| Formula | Symmetry | Functional | Remark | Result | experiment |
|---|---|---|---|---|---|
| beta-magnesium molybdate | C2/m, no. 12 | BEEF-vdW, with its ensemble's spread | - | formation energy -2.36 eV per atom | formation enthalpy -329.9 kcal/mol (298 K) |
| tetragonal perovskite barium titanate | - | AM05 | - | volume 12.8 Å³ per atom | volume 12.86 Å³/atom (diffraction) |
| FeSi-type PdGa | - | r2SCAN | - | formation energy -0.66 eV per atom | formation enthalpy -143 kJ/mol (give or take 0.024, by high-temperature direct synthesis calorimetry) |
| tantalum nickel sulfide | Cmcm, no. 63 | PBEsol | - | volume 19.4 Å³ per atom | - |
| MgGa2S4 | C2/c | revPBE | - | formation energy -0.87 eV per atom | - |
| Eu2 Ge2 O1 S6 Zn1 | P-421m, no. 113 | LDA | in its own antiferromagnetic order | magnetic moment 0.00 μB per atom | - |
| orthoferrite TbFeO3 | - | r²SCAN+U | - | volume 11.3 Å³ per atom | volume 11.39 Å³/atom (diffraction) |
| Mg3 N4 Si1 Sr1 | I41/a, no. 88 | PBE0 | - | calculated band gap 4.51 eV | optical gap 3.9 eV (tetragonal, UCr4C4-type) |
| hexagonal close-packed zirconium | - | MS2 | - | longitudinal speed of sound 4.86 km/s; transverse speed of sound 2.57 km/s; Debye temperature 299 K | longitudinal speed of sound 4.77 km/s (ultrasonic), transverse speed of sound 2.25 km/s (polycrystal, 293 K), Debye temperature 291 K (compiled low-temperature limit) |
| hexagonal InGaO3 | P63/mmc, no. 194 | r2SCAN | - | formation energy -1.96 eV per atom | - |
| cubic zirconium tungstate | P213, no. 198 | r²SCAN0 | - | lattice constant a 9.158 Å | a = 9.155 Å (302 K, diffraction) |
| STGS | P321, no. 150 | PBEsol | - | electronic permittivity 3.49 | - |
| hexagonal rhenium diboride | - | B3LYP | - | formation energy -0.41 eV per atom | - |
| potassium lead chloride | P21/c, no. 14 | revTPSS | it relaxed far from the starting structure | isotropic shear modulus 11.1 GPa; isotropic Young's modulus 28.8 GPa; isotropic Poisson's ratio 0.291; elastic constant C11 40.6 GPa; elastic constant C12 17.9 GPa; elastic constant C13 18.2 GPa | shear modulus 11.1 GPa (G55, approximate), Young's modulus 29.9 GPa (single crystal, E1, along axis 1, approximate) |
| tetragonal scheelite bismuth vanadate | I41/a, no. 88 | r²SCANh | - | calculated least direct gap 3.25 eV | - |
| sillenite bismuth silicon oxide | - | r2SCAN | - | formation energy -1.47 eV per atom | - |
| MAX-phase Ti2GeC | - | r²SCAN+rVV10 | - | bulk modulus 170 GPa | bulk modulus 211 GPa (MAX phase) |
| MnI2 | P-3m1 | HSE06 | in its own antiferromagnetic order | magnetic moment 0.00 μB per atom | - |
| copper indium telluride | I-42d, no. 122 | B3LYP | - | calculated band gap 1.05 eV | band gap 0.95 eV |
| K1 O10 V4 | Cmcm, no. 63 | r²SCAN+U | - | formation energy -2.38 eV per atom | - |
| iron(II) iodide | P-3m1, no. 164 | r²SCAN+rVV10 | in its own antiferromagnetic order | magnetic moment 0.00 μB per atom | - |
| hexagonal lanthanum oxysulfide | - | BLYP | - | volume 20.8 Å³ per atom | volume 19.70 Å³/atom (diffraction) |
| γ-copper(I) bromide | - | r2SCAN | - | calculated least direct gap 0.87 eV | band gap 2.94 eV (298 K) |
| Ta4AlC3 MAX phase | - | BEEF-vdW | - | elastic constant C33 418 GPa; elastic constant C44 140 GPa; elastic constant C66 162 GPa | - |